Computed values

## Ba2GdMoO6 (I4/m)
r²SCAN results
maximum atomic magnetic moment μ_max: 6.81 μ_B
magnitude of the spin polarization at the Fermi level: 100 %

## HgCoO2 (Fdd2)
r²SCAN+U results
maximum atomic magnetic moment μ_max: 2.47 μ_B
magnetization: 0.00 T
FM stabilisation energy against the most favourable competing order: -34 meV per magnetic atom

## KLiOs2O6 (C2/m)
r²SCAN results
maximum atomic magnetic moment μ_max: 0.80 μ_B
magnetization: 0.00 T
FM stabilisation energy against the most favourable competing order: -128 meV per magnetic atom

## Mn2HfAl (Fm-3m)
r²SCAN results
maximum atomic magnetic moment μ_max: 3.16 μ_B
magnetization: 1.01 T
magnitude of the spin polarization at the Fermi level: 39 %
FM stabilisation energy against the most favourable competing order: 33.9 meV per magnetic atom

## CsMnSb (P4/nmm)
GGA-PBE results
maximum atomic magnetic moment μ_max: 3.94 μ_B
magnetization: 0.00 T
FM stabilisation energy against the most favourable competing order: -318.7 meV per magnetic atom
lab value: ordered moment 4.31 μB (powder, for Mn, 10 K, neutron diffraction)

## BaFe2Si2O8 (P-3)
GGA-PBEsol results
maximum atomic magnetic moment μ_max: 3.48 μ_B
magnetization: 0.00 T
FM stabilisation energy against the most favourable competing order: -25 meV per magnetic atom

## MgNi8 (Cmmm)
r²SCAN results
maximum atomic magnetic moment μ_max: 0.84 μ_B
magnetization: 0.58 T
magnitude of the spin polarization at the Fermi level: 66 %
FM stabilisation energy against the most favourable competing order: 18 meV per magnetic atom

## NiZrF6 (R-3)
r²SCAN+U results
maximum atomic magnetic moment μ_max: 1.77 μ_B
magnetization: 0.00 T
FM stabilisation energy against the most favourable competing order: -1 meV per magnetic atom